CaSn₂O₃ (Pnma), two-dimensional (2D) nanosheet, N = 2 layers by TPSS => E_vac − E_VBM 4.83 eV
anti-CdI2-type dititanium oxide, point defect S_O, 1 out of 9 by vdW-DF3-opt2 => density of electronic states g(E) within roughly 0.4 eV on either side of the Fermi level 0.467 states/eV per atom
Heusler MnRu₂Ga (Fm3̄m), point defect In_Ga, 1 out of 8 by PBEsol (remark: not the ground state) => density of electronic states g(E) within roughly 0.4 eV on either side of the Fermi level 0.479 states/eV per atom, spin polarisation in the vicinity of the Fermi level 55.52 %, total magnetization of the cell 17.25 μB, largest single-site spin moment (m_max) 2.559 μB
fct CoPt by LDA => density of electronic states g(E) within roughly 0.4 eV on either side of the Fermi level 1.268 states/eV per atom, spin polarisation in the vicinity of the Fermi level -47.97 %, largest single-site spin moment (m_max) 1.745 μB; vs observed: ordered moment = 1.7 μB (for Co, on a powder)
β-NaFeO2-type magnesium silicon nitride, point defect Pt_Si, 1 out of 8 by PBEsol+U => total magnetization of the cell 1.999 μB, largest single-site spin moment (m_max) 0.780 μB
TiSn₃S₆Te₂ (P3m1), point defect P_S (site 3 of 6), 1 out of 24 by r2SCAN+D3(BJ)-ATM => density of electronic states g(E) within roughly 0.4 eV on either side of the Fermi level 0.194 states/eV per atom
(010)-oriented Co₂Pt₆Ni surface (Fmmm), 22.5 Å thick film by r2SCAN => WF 5.35 eV
VNi2Ga (P4/mmm), (110) surface, 3.7 Å film by GAM => density of electronic states g(E) within roughly 0.2 eV on either side of the Fermi level 1.174 states/eV per atom
TaMo15 (Pm-3m), neutral Ta-on-Mo antisite (site 1 of 4), 32-atom cell by PBEsol => density of electronic states g(E) within roughly 0.4 eV on either side of the Fermi level 0.567 states/eV per atom
YHBrI (P6₃mc), two-dimensional (2D) nanosheet, N = 3 layers by rVV10 (remark: doubtful) => E_vac − E_VBM 5.75 eV
(100)-oriented Pd₃Au₃Cu₂ surface (Immm), 9.8 Å thick film by rev-vdW-DF2 (remark: doubtful: it includes the strain energy of another functional's geometry) => specific surface energy 1.72 J/m²
TeS₂ (tellurium disulfide) (C2), two-dimensional (2D) nanosheet, 1-layer slab by HSE06+D3 => energy of cleavage 0.17 J/m²
Sc3Se (Cmcm), (001) surface, 16.9 Å film by r2SCAN => mean nearest-neighbour distance 2.766 angstrom, vertical distance between the film's topmost and bottommost nuclei 16.05 angstrom, min. internuclear distance 2.726 angstrom
ReOF₂ (C2/m), two-dimensional (2D) nanosheet, 1-layer slab by HSE06 (remark: doubtful: the k-mesh, or the interpolation on it, may be too coarse) => density of electronic states g(E) within roughly 0.2 eV on either side of the Fermi level 0.152 states/eV per atom
ordered Cd₀.₈Zn₀.₂S₀.₈Te₀.₂ (R3m), point defect Al_Cd (site 4 of 4), 1 out of 16 by r2SCAN+D4 => energy of substitution 0.13 eV
(112̄0)-oriented ordered Ga₀.₇₅Al₀.₂₅P₀.₅Sb₀.₅ surface (P3m1), 6.1 Å thick film by PBEsol => specific surface energy 0.54 J/m²